| Compound | Space group | Theory | Volume [Å³ per atom] | experimental value |
|---|---|---|---|---|
| C13H12Cl2N2OZn | P-1 | r2SCAN+rVV10 | 11.0 | volume = 11.85 Å³/atom (293 K, diffraction) |
| PdSbAs2 | C2/m | r2SCAN meta-GGA | 20.9 | - |
| Co4HfY | F-43m | r2SCAN meta-GGA | 14.4 | - |
| AgTl2SbBr6 | P21/c | r2SCAN+rVV10 | 31.3 | - |
| Na2GdYO4 | I-4m2 | r2SCAN meta-GGA | 13.8 | - |
| inverse spinel nickel cobaltite | Imma | r2SCAN+U | 9.4 | - |
| In2AgTe3 | Imm2 | r2SCAN+rVV10 | 33.9 | - |
| Na3In3OsO8 | R-3m | r2SCAN meta-GGA | 13.0 | - |
| Bi3Ba8PI4 | R-3m | r2SCAN+rVV10 | 44.6 | - |
| Mg14LaCa | P-6m2 | r2SCAN meta-GGA | 25.2 | - |
| CuY2Se | Cmcm | r2SCAN meta-GGA | 23.0 | - |
| PtCsF6 | R-3m | r2SCAN meta-GGA | 18.6 | - |
| Ga3Ir4ZrY2 | P-4m2 | r2SCAN meta-GGA | 18.8 | - |
| SrY4Pd5 | P4/mmm | r2SCAN meta-GGA | 22.2 | - |
| MgZn2-type Al2Ca | - | r2SCAN meta-GGA | 21.3 | Al2Ca (Fd-3m): volume = 21.49 Å³/atom (diffraction) |
| Cr4Rb2O13 | P21/c | r2SCAN meta-GGA | 16.9 | volume = 16.96 Å³/atom (diffraction) |